Simulation summary

We ran r²SCAN on NiNbMo₂ (space group Fm-3m, cubic) (on the lattice of TiNbMo2) and found that its Poisson's ratio (Voigt–Reuss–Hill average) is 0.398.

When Bi₃Sb₃Se₄Te₅ (space group Cm, monoclinic) is calculated with PBE+D3(BJ), the cell length a is 19.80 Å, the b-axis lattice constant is 4.217 Å, the cell parameter along the c axis is 13.89 Å, the ρ is 7.100 g cm⁻³, the average nearest-neighbor distance is 2.942 Å and the ∠(a, c) of the conventional cell is 128.3 °.

When IrRh (space group Pmmm, orthorhombic) is calculated with PET-OMat-S (machine-learned potential), the cell volume per atom is 14.3 Å3/atom.

When In2PSb (space group P4/mmm) is calculated with GGA-PBEsol, the ρ is 6.574 g cm⁻³, the average nearest-neighbor distance is 2.881 Å, the cell length a is 4.094 Å, the cell parameter along the c axis is 5.762 Å and the mean distance between the phosphorus site and the 6 closest atoms is 2.890 Å.

When Ba₂SmPaO₆ (space group Fm-3m, cubic) is calculated with GGA-PBEsol, the formation energy is -3.22 eV/atom.

We ran GGA-PBEsol on a two-dimensional crystal of InSb₃S₆ and found that its calculated bandgap is 0.76 eV.

We ran GGA-PBE on cubic gallium mononitride (on the lattice of AlN) (remark: without LO-TO splitting) and found that its ω_max(Γ) is 594 cm⁻¹. As measured, unstrained GaN (F-43m) has a highest zone-centre phonon of 552 cm⁻¹.

We ran PET-MAD-S 1.6 (machine-learned potential) on GeSnSSe (space group P4/mmm, tetragonal) and found that its compression modulus is 54 GPa.

We ran GGA-PBE on PtNi₂ (space group P-3m1, trigonal) and found that its magnetization M is 0.53 μB per atom.

When alpha-niobium hemicarbide (space group Pnma, orthorhombic) (+1.5% biaxial strain in the (001) plane) is calculated with PET-OMAD-S (machine-learned potential), the cell volume per atom is 14.0 Å3/atom.

We ran r²SCAN on T2-Mo₅B₂Si (-2.4% biaxial strain in the (001) plane) and found that its cell volume per atom is 12.3 Å3/atom. In experiments on unstrained Mo5B2Si (I4/mcm), the volume is 12.47 Å³/atom (diffraction).

When K₂TaAsO₆ (space group Fm-3m, cubic) is calculated with LDA (remark: doubtful), the hole effective mass (harmonic mean over directions) is 1.330 m_0.

We ran r2SCAN+D3(BJ)-ATM on Cu₂InGaO₄ (space group C2/m, monoclinic) (remark: doubtful) and found that its hole effective mass (harmonic mean over directions) is 2.909 m_0.

We ran r2SCAN+rVV10 on W₄SSe₇ (space group Pm, monoclinic) and found that its calculated bandgap is 0.94 eV.

When GaAl5P3As3 (space group P3m1) is calculated with PET-OMat-S (machine-learned potential), the compression modulus is 72 GPa.

When RbNaHI (space group P4mm, tetragonal) (+1% uniaxial strain along [001]) is calculated with GGA-PBE, the E_strain is 0.221 meV per atom and the axial stress under uniaxial loading (tensile positive) is 0.222 GPa.

When GeSi5 (space group I-4m2) (at 4 GPa) is calculated with AM05, the cell volume per atom is 19.9 Å3/atom.

We ran GGA-PBEsol on scandium orthoaluminate (ScAlO₃) (space group C2/m, monoclinic) (remark: doubtful) and found that its hole effective mass (harmonic mean over directions) is 2.197 m_0.

We ran GGA-PBEsol on MgFeO₃ (space group R-3, rhombohedral) and found that its degree of spin polarisation around EF is -100 % and its max. atomic spin moment ms is 1.694 μ_B.

When w-boron nitride (space group P6₃mc, hexagonal) (-0.8% biaxial strain in the (11-20) plane) is calculated with GGA-PBEsol, the hole effective mass (harmonic mean over directions) is 0.692 m_0, the E_strain is 2.643 meV per atom and the average in-plane normal stress (+ tensile, − compressive) is -8.593 GPa.

When CoPd₂Si₆ (space group P-3m1, trigonal) is calculated with PET-OMat-S (machine-learned potential), the stiffness matrix element C44 is 38.84 GPa, the Poisson's ratio (Voigt–Reuss–Hill average) is 0.368, the vL (polycrystal) is 5.870 km s⁻¹, the S-wave velocity of the polycrystalline material is 2.682 km s⁻¹ and the Debye temperature from elastic wave velocities is 364.7 K.

We ran r²SCAN on LiBiTiSnO6 (space group R3) (+2.25% uniaxial strain along [11-20]) and found that its cell volume per atom is 12.2 Å3/atom.

When In₂Al₂S₃Se (space group Pm, monoclinic) (+1.5% biaxial strain in the (010) plane) is calculated with GGA-PBEsol, the hole effective mass (harmonic mean over directions) is 0.557 m_0, the E_strain is 2.917 meV per atom and the average in-plane normal stress (+ tensile, − compressive) is 1.397 GPa.

We ran GGA-PBE on ScInN₂ (space group P-6m2, hexagonal) (+3.6% uniaxial strain along [0001]) and found that its cell volume per atom is 14.6 Å3/atom.